When Ba2SrSeO6 [R-3] (on the lattice of Ba2SrTeO6) is calculated with DFT-r2SCAN, the theoretical E_g^dir is 2.719 eV. When Zn5Au [P-62m] (biaxial ε_∥ = -0.5%, (0001) plane) is calculated with DFT-PBEsol (remark: without LO-TO splitting), the highest Γ-point phonon frequency is 205 cm⁻¹. We ran DFT-r2SCAN on Zn3BeTe4 [P-4m2] (biaxial ε_∥ = -1.2%, (100) plane) and found that its unit-cell parameter c is 11.91 Å, its ρ is 5.582 g/cm3, its mean nearest-neighbor separation is 2.566 Å, its minimum first-shell coordination distance d_min of Te is 2.480 Å, its maximum distance from Te to its first-shell neighbors is 2.629 Å and its ε_zz (z normal to the (100) plane) is 0.808 %. When MgAgAs-type PtTiGe is calculated with DFT-PBEsol, the theoretical E_g^dir is 1.804 eV. We ran SevenNet-l3i5 (machine-learned potential) on ordered SrS0.25Se0.75 [P4/mmm] and found that its C44 is 16.56 GPa, its VRH Poisson's ratio is 0.281, its aggregate compressional wave velocity V_P is 4.158 km/s, its polycrystalline shear wave velocity is 2.294 km/s and its Debye temperature (elastic) is 243.8 K. When SnCdPb2Te4 [R3m] (+2% [0001] uniaxial strain, lateral dimensions fixed) is calculated with HISS, the theoretical E_g^dir is 1.337 eV, the elastic strain energy is 1.030 meV atom⁻¹ and the uniaxial stress (tension positive) is 0.494 GPa. When ZnRu2V [P4/mmm] (-0.5% [110] uniaxial strain) is calculated with PET-MAD-S 1.6 (machine-learned potential), the lowest zone-center optical phonon frequency (negative if imaginary) is 123.1 cm⁻¹. When TiNH [F-43m] is calculated with DFT-HSE06, the theoretical E_g^dir is 1.415 eV. We ran DFT (LDA) on Ga4HgP4Te [R3m] (biaxial ε_∥ = -2.4%, (0001) plane) and found that its density of states within about 0.2 eV of the Fermi energy is 0.141 states/eV per atom, its elastic strain energy is 11.33 meV atom⁻¹ and its mean in-plane stress (negative in compression) is -3.393 GPa. We ran r²SCAN+rVV10 on Zn2GeTe4 [I-4] and found that its hole effective mass m_h* harmonically averaged over directions is 0.217 m₀. We ran mBEEF on LiBC [P-6m2] and found that its mean atomic volume is 7.5 Å3/atom. When zircon lutetium vanadate (biaxially strained by +2.4% in the (001) plane, cell otherwise fixed) is calculated with OFR2, the theoretical electronic band gap is 3.10 eV. In experiments on unstrained LuVO4 (I41/amd), the band gap is 3.87 eV (luminescence excitation spectra). We ran WC on AlTl2KF6 [Fm-3m] and found that its average electron effective mass is 0.49 m₀. We ran DFT-PBEsol on BSiAsN4 [R3] and found that its incompressibility is 188 GPa. We ran HSE06+D3(BJ) on Nb2SSe3 [P3m1] and found that its heat of formation is -1.04 eV per atom. We ran PBEsol+DMFT on HgMnCl2 [C2/m] (biaxial ε_∥ = +2.4%, (010) plane) and found that its largest lasting magnetic moment of any d shell in the paramagnetic regime is 4.858 μB and its max. d-shell μ_inst is 4.872 μB. When Sn2TaTi3 [P-3m1] is calculated with DFT-PBEsol, the (ρλ)_ab is 23.34 10⁻¹⁶ Ω m², the ρ_0λ along c is 15.13 10⁻¹⁶ Ω m², the VRH Poisson's ratio is 0.322, the aggregate compressional wave velocity V_P is 4.924 km/s, the polycrystalline shear wave velocity is 2.524 km/s and the Debye temperature (elastic) is 323.0 K. When ordered Zn0.5Cd0.5SnP1.5As0.5 [P1] is calculated with DFT-PBEsol, the heat of formation is -0.13 eV per atom. When Si2Ge3C [Imm2] (at 20 GPa) is calculated with GFN1-xTB (tight binding), the density of states within about 0.2 eV of the Fermi energy is 0.065 states/eV per atom. We ran sX-LDA on pyrite-type platinum dinitride (+1.5% [001] uniaxial strain) and found that its theoretical E_g^dir is 1.892 eV. We ran MGGAC on Al2ScN3 [P-6m2] (+1.5% [1-100] uniaxial strain) and found that its theoretical electronic band gap is 3.21 eV. We ran DFT-r2SCAN on ordered Cd0.2Hg0.4Zn0.4S [R3m] and found that its mean atomic volume is 23.2 Å3/atom. We ran GAM on ordered Hf0.5Ti0.5Fe2 [F-43m] (remark: doubtful; without LO-TO splitting) and found that its highest Γ-point phonon frequency is 380 cm⁻¹. When ordered Mg0.5Cd0.25Zn0.25O [R-3m] is calculated with LDA (VWN), the average electron effective mass is 0.26 m₀.